With GGA-PBE, we obtain for rhombohedral YTlO₃ (R32) a lowest optical phonon at the zone centre (negative if imaginary) of 92.83 cm⁻¹.
Calculations on PtTe2 (P-3m1) (+2% biaxial strain in the (10-10) plane, other dimensions held) with rev-vdW-DF2 yield a lowest optical phonon at the zone centre (negative if imaginary) of 100.0 cm⁻¹.
Calculations on orthorhombic ordered PbS₀.₂₅Se₀.₇₅ (Pmm2) with rev-vdW-DF2 yield a lowest optical phonon at the zone centre (negative if imaginary) of 15.03 cm⁻¹.
Calculations on tetragonal BaPbZrNbO₆ (P4mm) with SevenNet-0 (machine-learned potential) yield a lowest optical phonon at the zone centre (negative if imaginary) of -38.86 cm⁻¹.
Calculations on Al2NP (P3m1) (+0.5% biaxial strain in the (0001) plane) with SevenNet-l3i5 (machine-learned potential) yield a lowest optical phonon at the zone centre (negative if imaginary) of 143.8 cm⁻¹.
With GGA-PBEsol, we obtain for a freestanding sheet of GeAsSe (+3% biaxial strain in its plane) a lowest optical phonon at the zone centre (negative if imaginary) of 23.61 cm⁻¹.
Calculations on tetragonal PbSiGe₂ (P4̄m2) with r²SCAN yield a lowest optical phonon at the zone centre (negative if imaginary) of 51.88 cm⁻¹.
With LDA, we obtain for 3R-molybdenum diselenide (-1% biaxial strain in the (0001) plane) a lowest optical phonon at the zone centre (negative if imaginary) of 173.3 cm⁻¹.
With MACE-MPA-0 (machine-learned potential), we obtain for cubic GeAl₂O₄ (Fd3̄m) a lowest optical phonon at the zone centre (negative if imaginary) of 126.5 cm⁻¹.
Calculations on NaLiAu2Se2 (P4mm) with GGA-PBEsol yield a lowest optical phonon at the zone centre (negative if imaginary) of -90.36 cm⁻¹.
Calculations on cubic LAO (+1.12% shear strain between [001] and [110]) with GGA-PBEsol yield a lowest optical phonon at the zone centre (negative if imaginary) of 144.6 cm⁻¹.
Calculations on tetragonal barium carbide (I4/mmm) (on the lattice of SrC2) with GGA-PBE yield a lowest optical phonon at the zone centre (negative if imaginary) of 118.5 cm⁻¹ and a mean electronic relative permittivity of 3.939.
Calculations on orthorhombic W₂IrCo₅ (Amm2) with MACE-MPA-0 (machine-learned potential) yield a lowest optical phonon at the zone centre (negative if imaginary) of 104.2 cm⁻¹.
Calculations on tetragonal ordered Ba₀.₅Sr₀.₅TiO₃ (P4mm) (-1.2% uniaxial strain along [100]) with r2SCAN+D3(BJ) yield a lowest optical phonon at the zone centre (negative if imaginary) of -100.2 cm⁻¹.
Calculations on orthorhombic TiW₂NbO₈ (Cmm2) with PET-OMat-S (machine-learned potential) (remark: doubtful: it relaxed to a cell whose proportions differ from the given one's by over 8%) yield a lowest optical phonon at the zone centre (negative if imaginary) of -146.1 cm⁻¹.
Calculations on rhombohedral BaTiO3 (R3m) (+1.6% biaxial strain in the (10-10) plane) with GGA-PBE yield a lowest optical phonon at the zone centre (negative if imaginary) of 147.6 cm⁻¹.
As measured, unstrained YAlO3 (orthorhombic distorted perovskite (Pbnm), Pnma) has an electronic permittivity of 3.625 (single crystal, along b, 300 K, spectroscopic ellipsometry). As measured, unstrained YAlO3 (perovskite) has a refractive index of 1.94 (emission peak 347 nm). With GGA-PBEsol, we obtain for orthorhombic yttrium orthoaluminate (Imma) (+1.5% uniaxial strain along [001], other dimensions held) a lowest optical phonon at the zone centre (negative if imaginary) of 109.4 cm⁻¹, a mean electronic relative permittivity of 4.269 and a long-wavelength refractive index (mean over directions) of 2.066.
With GFN1-xTB (tight binding), we obtain for 3R-tungsten disulfide (R3m) a lowest optical phonon at the zone centre (negative if imaginary) of 309.9 cm⁻¹.
With GGA-PBEsol, we obtain for tetragonal PtAu (P4/mmm) (+0.5% biaxial strain in the (110) plane) a lowest optical phonon at the zone centre (negative if imaginary) of 101.7 cm⁻¹.
Calculations on trigonal InGa₃Al₂P₆ (P3m1) with PET-OMAD-S (machine-learned potential) yield a lowest optical phonon at the zone centre (negative if imaginary) of 40.76 cm⁻¹.
Calculations on tetragonal ordered Cd₀.₅Zn₀.₅O (P4̄m2) (-1.2% biaxial strain in the (001) plane) with GGA-PBEsol yield a lowest optical phonon at the zone centre (negative if imaginary) of 89.64 cm⁻¹.
Calculations on hcp La (P63/mmc) with r²SCAN yield a lowest optical phonon at the zone centre (negative if imaginary) of 35.10 cm⁻¹.
Calculations on NiMo2 (Fm-3m) with PET-OMat-S (machine-learned potential) yield a lowest optical phonon at the zone centre (negative if imaginary) of 161.9 cm⁻¹.
With GGA-PBE, we obtain for Ba2SrZr3O9 (P4/mmm) a lowest optical phonon at the zone centre (negative if imaginary) of -34.05 cm⁻¹.
Calculations on cubic tungsten trisulfide (Pm3̄m) (+3% biaxial strain in the (001) plane) with optB88-vdW (remark: doubtful) yield a lowest optical phonon at the zone centre (negative if imaginary) of -112.7 cm⁻¹.
Calculations on trigonal ScInAl₂O₆ (P3̄m1) with GGA-PBEsol yield a lowest optical phonon at the zone centre (negative if imaginary) of 109.5 cm⁻¹.
With PET-OMat-S (machine-learned potential), we obtain for orthorhombic YScAlN₃ (Imm2) a lowest optical phonon at the zone centre (negative if imaginary) of -228.2 cm⁻¹.
With PET-MAD-S 1.6 (machine-learned potential), we obtain for tetragonal ScCu₂ (I4/mmm) a lowest optical phonon at the zone centre (negative if imaginary) of 159.0 cm⁻¹.
With PET-OMat-S (machine-learned potential), we obtain for rhombohedral InAl₂B₂N₅ (R3m) a lowest optical phonon at the zone centre (negative if imaginary) of 87.30 cm⁻¹.
With PET-OMat-S (machine-learned potential), we obtain for tetragonal ordered W₀.₅Mo₀.₅O₃ (P4/mmm) a lowest optical phonon at the zone centre (negative if imaginary) of -314.8 cm⁻¹.
With PET-MAD-S 1.6 (machine-learned potential), we obtain for gamma-germanium nitride (-1.5% biaxial strain in the (001) plane) a lowest optical phonon at the zone centre (negative if imaginary) of 150.4 cm⁻¹.
Calculations on orthorhombic NbW (Cmmm) (+1.5% uniaxial strain along [010], other dimensions held) with PET-OMat-S (machine-learned potential) yield a lowest optical phonon at the zone centre (negative if imaginary) of 153.2 cm⁻¹.